Ga2Al2N3As in Cm
functional: GGA-PBE
atomic volume: 14.0 A^3/atom

Cs4CdCo3F12 in C2
functional: PBE+U
magnetic moment: 0.15 μ_B/atom

Mg2Zn5O7 in Cm, under biaxial strain of +1.2% in the (001) plane
functional: SevenNet-0 (machine-learned potential)
atomic volume: 12.6 A^3/atom

cubic ZrO2 in Fm-3m, at 4 GPa
functional: r²SCAN
atomic volume: 10.8 A^3/atom
experiment: ZrO2 (Fm-3m) at ambient pressure: volume = 11.34 Å³/atom (diffraction)

NdFe2Co2Ge2 in Pnnm
functional: GGA-PBE
E_f: -0.31 eV/atom

Ga2AlPAs2 in Imm2
functional: HSE06@PBE
calculated minimum direct band gap: 1.835 eV

HfSiO4 in Cmmm, +2.4% equibiaxial strain in (001), other strain components zero
functional: GGA-PBE
remark: without LO-TO splitting
highest optical phonon frequency at Γ: 769 cm-1
experiment: unstrained HfSiO4 (I41/amd): highest zone-centre phonon = 1022 cm⁻¹ (powder, Raman spectroscopy)

PdSi in Pmmn, fixed NiSi cell
functional: PET-OMat-S (machine-learned potential)
min. optical phonon freq. at Γ (imag. as negative): 194.4 cm-1

RhCo in R-3m, +1% uniaxial strain along [1-100]
functional: CHGNet 0.3.0 (machine-learned potential)
atomic volume: 12.7 A^3/atom

Al3As2Sb in P3m1
functional: r²SCAN+rVV10
directionally averaged hole effective mass (harmonic mean): 0.255 m0

NbWTa2Ge8 in Pmmm
functional: GGA-PBEsol
D(E) averaged from about 0.4 eV below to about 0.4 eV above E_F: 0.282 states/eV per atom

HPTe3 in R-3
functional: GGA-PBEsol
D(E) averaged from about 0.2 eV below to about 0.2 eV above E_F: 0.458 states/eV per atom